DFT results

hexagonal La3ZnAlO7 (P63, no. 173); r2SCAN; bulk modulus B: 124 GPa
trigonal Mn3Ru6Sn2Sb (P-3m1, no. 164); r2SCAN; bulk modulus B: 207 GPa
ThZr2O6 (P-31m); r2SCAN; bulk modulus B: 171 GPa
monoclinic Co32Si15B (Pm, no. 6); r2SCAN; bulk modulus B: 229 GPa
tetragonal MgAl2GeSb4 (I-42m, no. 121); r²SCAN+rVV10; bulk modulus B: 52 GPa
L21 Ni2HfGa; r2SCAN; bulk modulus B: 176 GPa
Ir8ZnGa5As (P4mm); r2SCAN; bulk modulus B: 241 GPa
rhombohedral Ba2Mg4Ni6Cu3 (R-3m, no. 166); r2SCAN; bulk modulus B: 31 GPa
triclinic Cs7Zn12InSe16 (P1, no. 1); r²SCAN+rVV10; bulk modulus B: 28 GPa
ScGa2Al (P-3m1); r2SCAN; bulk modulus B: 87 GPa
tetragonal La2Hf3NTe2 (I4/mmm, no. 139); r2SCAN; bulk modulus B: 83 GPa
rhombohedral Sr2La2Bi3 (R-3m, no. 166); r²SCAN+rVV10; bulk modulus B: 23 GPa
monoclinic Li2CaB4C4 (P2/c, no. 13); r²SCAN+rVV10; bulk modulus B: 154 GPa
LaPt4Au (F-43m); r2SCAN; bulk modulus B: 176 GPa
trigonal CsLuAu2Sb2 (P-3m1, no. 164); r2SCAN; bulk modulus B: 44 GPa
Mg2C3 (Pnnm); r²SCAN+rVV10; bulk modulus B: 98 GPa; vs experimental value: Mg2C3 (C2/m): bulk modulus = 103 GPa (powder, X-ray diffraction in a diamond anvil cell)
NaMgZnBeScSe5 (Pm); r2SCAN; bulk modulus B: 56 GPa
Zn16In2O19 (Immm); r2SCAN; bulk modulus B: 151 GPa
tetragonal CaPt2Al2 (I4/mmm, no. 139); r2SCAN; bulk modulus B: 111 GPa
trigonal HfTi2O6 (P321, no. 150); r²SCAN+rVV10; bulk modulus B: 226 GPa
hexagonal Pt6InGa5 (P-62m, no. 189); r2SCAN; bulk modulus B: 151 GPa
tetragonal CuRu2S2Cl (I4/mmm, no. 139); r2SCAN; bulk modulus B: 105 GPa
monoclinic Li3La4ZnSbO4Te3 (Cm, no. 8); r2SCAN; bulk modulus B: 58 GPa
monoclinic Sc2Zr2GeS8 (C2/m, no. 12); r2SCAN; bulk modulus B: 42 GPa
orthorhombic niobia (Pnma, no. 62); r2SCAN; bulk modulus B: 70 GPa
tetragonal MgHg2CdTe4 (I-42m, no. 121); r²SCAN+rVV10; bulk modulus B: 42 GPa
cubic AgAuZn2 (Fm-3m, no. 225); r2SCAN; bulk modulus B: 124 GPa
hexagonal BaZr8Te9 (P-6m2, no. 187); r2SCAN; bulk modulus B: 84 GPa
hexagonal RuIr2 (P63/mmc, no. 194); r2SCAN; bulk modulus B: 366 GPa
tetragonal CdIn2SnAs4 (I-42m, no. 121); r²SCAN+rVV10; bulk modulus B: 59 GPa
monoclinic LiMg4CoF12 (P21/m, no. 11); r2SCAN; bulk modulus B: 96 GPa
ThRuGaH2 (P63/mmc); r2SCAN; bulk modulus B: 125 GPa